Computed values

Task: estimate the GW (G0W0 from PBE) result for Al3PAsSb (space group P3m1) (at 2 GPa).
Answer: computed direct band gap 1.242 eV

Q: What does PBE0@PBE give for Ga3AlSbPAs2 (space group Pm) (+1.5% biaxial strain in the (001) plane, other dimensions held) (remark: doubtful: the step to a band edge, which was taken from another method's bands, may not hold here)?
A: The computed direct band gap is 1.784 eV.

Q: What does HSEsol give for sodium fluorotitanate (Na2TiF6) (space group P-3m1, trigonal)?
A: The computed direct band gap is 6.768 eV.

Q: What does LDA give for SnSiO4 (space group P21, monoclinic) ((100)-plane biaxial strain: +0.8%)?
A: The computed direct band gap is 2.747 eV.

Measurements on GaAs0.6P0.4 (alloy, F-43m) find a band gap of 1.91 eV (300 K).
Q: What does HSE06@PBE give for Ga5P2As3 (space group Imm2)?
A: The computed direct band gap is 1.807 eV.

Task: estimate the GW (G0W0 from PBE) result for AgAsNF (space group R3m, rhombohedral).
Answer: computed direct band gap 1.991 eV

Experiment gives MgSiO3 (enstatite, Pbca) a band gap of 8.8 eV (300 K, normal-incidence specular reflectance).
Q: What does GW (G0W0 from PBEsol) give for akimotoite (magnesium metasilicate) (space group R-3, rhombohedral)?
A: The computed direct band gap is 9.062 eV.

Q: What does HSE06@PBE give for hexagonal Ge2Bi2Te5 (space group P-3m1, trigonal) ((0001)-plane biaxial strain: -0.5%)?
A: The computed direct band gap is 1.053 eV.

In experiments on NiP2 (C2/c), the optical gap is 0.73 eV (298 K).
Q: What does WC give for monoclinic nickel diphosphide (remark: doubtful)?
A: The computed direct band gap is 0.408 eV.

Q: What does HSEsol give for Li2YInO4 (space group I-4m2, tetragonal)?
A: The computed direct band gap is 4.565 eV.

Q: What does GGA-PBE give for TiGeO4 (space group Cmmm)?
A: The computed direct band gap is 1.196 eV.

Task: estimate the PBEsol0 result for CaZn2P2 (space group P-3m1, trigonal) ((0001)-plane biaxial strain: +2%).
Answer: computed direct band gap 2.003 eV

Task: estimate the MS2 result for Sr2PbHfO6 (space group Fm-3m, cubic).
Answer: computed direct band gap 2.897 eV

Q: What does HSE06@PBE give for KTlTeCl6 (space group P42/mmc, tetragonal) (under an applied pressure of 3 GPa)?
A: The computed direct band gap is 3.099 eV.

Task: estimate the HSE06@PBE result for TaNbO5 (space group Pmm2, orthorhombic) (sheared by +2.4% between the [100] and [010] axes).
Answer: computed direct band gap 4.562 eV

Task: estimate the PBE+D3 result for Li2ClBr (space group R-3m, rhombohedral).
Answer: computed direct band gap 5.012 eV

Q: What does GFN1-xTB (tight binding) give for molybdenum sulfide selenide (MoSeS) (space group C2/m, monoclinic) ((100)-plane biaxial strain: +2%) (remark: doubtful: it relaxed to a cell whose proportions differ from the given one's by over 8%)?
A: The computed direct band gap is 1.077 eV.

In experiments on LiGaO2 (orthorhombic, Pna21), the band gap is 5.6 eV.
Q: What does GW (G0W0 from PBE) give for LiGaO2 (space group P63/mmc)?
A: The computed direct band gap is 4.795 eV.

Measurements on C (Fd-3m) find a smallest direct gap of 7.02 eV (diamond, single crystal, 295 K, reflectance).
Q: What does GLLB-SC give for cubic diamond (carbon)?
A: The computed direct band gap is 6.997 eV.

Q: What does PBE+D2 give for Sc2BN3 (space group P63mc, hexagonal)?
A: The computed direct band gap is 2.462 eV.

Task: estimate the GGA-PBE result for rock-salt ytterbium monosulfide (remark: 4f levels left out).
Answer: computed direct band gap 2.897 eV

In the lab, ZnS (β, F-43m) shows a band gap of 3.66 eV.
Q: What does GGA-PBE give for zinc(II) sulfide (ZnS) (space group P3m1, trigonal)?
A: The computed direct band gap is 2.228 eV.

Q: What does HSE06@PBE give for Hf3Si3N8 (space group C2)?
A: The computed direct band gap is 3.078 eV.

Task: estimate the HSE06@PBE result for InBN2 (space group R3m, rhombohedral).
Answer: computed direct band gap 1.797 eV

Experimentally, Si3N4 (c (cubic), Fd-3m) has a band gap of 4.8 eV.
Q: What does GGA-PBE give for beta-silicon nitride (space group P63/m, hexagonal) (initial structure: P63)?
A: The computed direct band gap is 4.521 eV.

Task: estimate the GGA-PBEsol result for a two-dimensional (2D) nanosheet of ZrSSe (both in-plane lattice constants changed by +1.5%).
Answer: computed direct band gap 1.220 eV

As measured, SiC (cubic, F-43m) has a smallest direct gap of 6.0 eV (300 K).
Q: What does vdW-DF-cx give for 2H-SiC (space group P63mc) (started as wurtzite)?
A: The computed direct band gap is 3.933 eV.

In the lab, unstrained Ga0.5In0.5P (CuPt-ordered, R3m) shows a band gap of 1.85 eV (298 K, ordered alloy, smallest gap observed).
Task: estimate the GGA-PBEsol result for CuPt-ordered InGaP2 ((0001)-plane biaxial strain: -0.75%).
Answer: computed direct band gap 0.489 eV

Task: estimate the HSE result for SrCaTiSnO6 (space group P4mm, tetragonal).
Answer: computed direct band gap 3.886 eV

Q: What does LDA give for Cd2HgF6 (space group Immm, orthorhombic) ((100)-plane biaxial strain: -2%)?
A: The computed direct band gap is 1.843 eV.

Q: What does HSE06@PBE give for Pb2Sn4SSe5 (space group Cm, monoclinic) (ε_[001] = -1.5%, uniaxial) (remark: doubtful: the gap is so narrow that the bands may be crossed or inverted)?
A: The computed direct band gap is 0.027 eV.

Q: What does GGA-PBEsol give for W3MoO12 (space group P4, tetragonal) ((001)-plane biaxial strain: -1%)?
A: The computed direct band gap is 0.808 eV.